Computed values

Calculations on FeCoNi (I4mm) (+1% biaxial strain in the (100) plane) with DFT-PBE yield a net spin moment of 1.66 Bohr magnetons per atom. Experiment gives unstrained Fe0.3333Co0.3333Ni0.3333 (alloy, Fm-3m) a saturation moment per atom of 1.7 μB (5 K, SQUID magnetometry).

With rev-vdW-DF2, we obtain for SnWO₅ (Pmma) ((001)-plane biaxial strain: -0.8%) a largest O–ligand distance in the first coordination shell of 2.168 Å and a relative change in the (001) interplanar spacing of 1.871 %.

With DFT-PBEsol, we obtain for FeCoPdNi (Pmmm) ((100)-plane biaxial strain: +1.5%) a lattice constant a of 3.495 Å, a lattice parameter b of 3.634 Å, a length of lattice vector c of 3.747 Å, a volumetric mass density of 9.767 g/cc, an average nearest-neighbor distance of 2.521 Å and a distance from nickel to the closest atom in its first coordination shell of 2.521 Å.

Calculations on Cd4MgSe5 (I-4m2) with WC yield a calculated E_g of 0.76 eV.

Calculations on LiBiZr₂O₆ (P4/mmm) with PET-OMAD-S (machine-learned potential) yield a V/N of 13.6 A^3/atom.

Calculations on matlockite-type SrFCl (P4/nmm) (+2.4% biaxial strain in the (001) plane) with GW (G0W0 from PBE) yield a calculated minimum direct energy gap of 8.772 eV.

Calculations on Ba₂LaTaO₆ (Pmm2) with SevenNet-0 (machine-learned potential) yield a formation enthalpy of -3.04 eV per atom.

With PET-MAD-S 1.6 (machine-learned potential), we obtain for In₄Ga₂P₃As₃ (Cm) ((001)-plane biaxial strain: -0.5%) a V/N of 25.0 A^3/atom.

With PET-MAD-S 1.6 (machine-learned potential), we obtain for zinc-blende ZnSe (F-43m) (+2.4% biaxial strain in the (001) plane) a strain energy per atom of 6.506 meV/atom and an avg. in-plane stress (+ = tension) of 1.838 GPa.

With LDA (VWN), we obtain for HfTi₂MoN₄ (P3m1) (under 6 GPa) a calculated E_g of 0.00 eV.

With r2SCAN+D4, we obtain for indium arsenide (InAs) ((001)-plane biaxial strain: +1%) (remark: doubtful: so small a gap may close between the k-points) a calculated E_g of 0.02 eV. Experiment gives unstrained InAs (cubic, F-43m) a band gap of 0.36 eV (300 K).

Calculations on SnPtS₂Se₂ (P3m1) (uniaxial [11̄00] strain of +1.2%) with HSE06@PBE yield a calculated minimum direct energy gap of 1.819 eV.